DFT-HSE06 gives ordered Cs0.5Rb0.5Se3 in P1 a volume per atom of 36.7 A^3/atom.
DFT-HSE06 gives the (110) surface of Hf2TaRu in P4/mmm (4.5 Å thick) a vacuum work function of 3.93 eV.
DFT-r2SCAN predicts that the (001) surface of MnGa12 in Im-3 (7.5 Å thick) has an electron spin polarization in an energy window around EF of -11.70 % and a largest local magnetic moment (spin contribution) of 3.754 Bohr magnetons.
MVS gives the (001) surface of CrNi2 in I4/mmm (10.7 Å film) a DOS within ~0.2 eV of EF of 1.241 states/eV per atom.
MS1 gives the (110) surface of calcium pyrovanadate in C2/m (16.7 Å thick) a calculated min. direct gap of 3.699 eV. In experiments on bulk Ca2V2O7 (P-1), the band gap is 2.67 eV (powder, UV-visible absorption edge).
DFT-HSE06 gives neutral V(Mg) (site 1 of 3) in Mg3Cd2HgS6 in Cm (36-atom simulation cell) a calculated widest gap in the density of states around EF of 2.169 eV, a calculated energy of the lowest unoccupied state relative to the highest occupied state of 0.000 eV, a cell spin magnetic moment of 2 Bohr magnetons and a largest local magnetic moment (spin contribution) of 0.314 Bohr magnetons.
vdW-DF-cx gives the (10-10) surface of MgYNi2Si2 in P-3m1 (7.0 Å thick) (remark: doubtful: it includes the strain energy of another functional's geometry) a specific surface energy of 2.36 J/m².
DFT-HSE06 predicts that Sc2In10CN11 in P1 has a calculated widest gap in the density of states around EF of 1.386 eV, a calculated energy of the lowest unoccupied state relative to the highest occupied state of 1.386 eV and a largest local magnetic moment (spin contribution) of 0.597 Bohr magnetons.
SOGGA11 predicts that neutral Zn(Ir) in IrPdZnSn in I-4m2 (32-atom supercell, elemental reference states) has a formation energy E_f of 1.04 eV.
PET-OMat-S (machine-learned potential) predicts that Zr2S in Cmcm has a volume per atom of 20.4 A^3/atom.
r2SCAN+SOC gives K substituting for Sr in Sr2CaPd4In3 in C222 (1 in 6) a DOS within ~0.4 eV of EF of 0.505 states/eV per atom.
DFT-HSE06 predicts that P substituting for As in Sc2Pt8As in P4/mmm (1 in 4) has a DOS within ~0.4 eV of EF of 0.297 states/eV per atom.